Zn2Hg2SeTe3 [Cm, #8] by HSE06 → computed band gap 0.36 eV
CaPdAuGa2 [P4/nmm, #129] by HISS → computed band gap 0.00 eV
Co2Pt, (110)-oriented film, parent-cubic {100} orientation, with a thickness of about 7 Å by PBEsol → computed band gap 0.00 eV
BaZnSn2 [Cmcm, #63] by HSE12s → computed band gap 0.00 eV
V4Al5 [I4/mmm, #139] by PBEsol+DMFT → computed band gap 0.00 eV
LaFeCN [P4/nmm, #129] by r²SCAN → computed band gap 0.00 eV
Ba2Ag2Sn [C2/c, #15], (010) surface plane, 9.4 Å thick by r²SCAN → computed band gap 0.00 eV
LaRuSi2 [P21/m, #11], (010) surface plane, 10.2 Å thick by HSE06 → computed band gap 0.00 eV
TlAlSe2 [I4/mcm, #140] by GW (G0W0 from HSE06) → computed band gap 1.29 eV
MgCu2SiS4 [I-42m, #121], (100) surface plane, 8.1 Å thick by HSE06 → computed band gap 1.84 eV; vs measured: bulk MgCu2SiS4 (orthorhombic, Pmn21): band gap = 3.2 eV
W [Pm-3n, #223], (110) surface plane, 8.0 Å thick by HSE03 → computed band gap 0.00 eV; vs measured: bulk W (β, Pm-3n): band gap = 0 eV (a metal, no gap)
pyrite-type MgO2, (110) surface plane, 3.4 Å thick by r²SCAN → computed band gap 3.66 eV; vs measured: MgO2 (Pa-3): optical gap = 4.41 eV (nanostructure, UV-Vis absorption)
MgSc5Cu4Ni2 [Cm, #8] by HSE06 → computed band gap 0.00 eV
Ni2AgSn4 [C2/m, #12] by HISS → computed band gap 0.00 eV
TlF [Pmmn, #59], (010) surface plane, 4.4 Å thick by HSE06 → computed band gap 4.71 eV
AuAg3In [R3m, #160], (11-20) surface plane, 10.4 Å thick by HSE06 → computed band gap 0.00 eV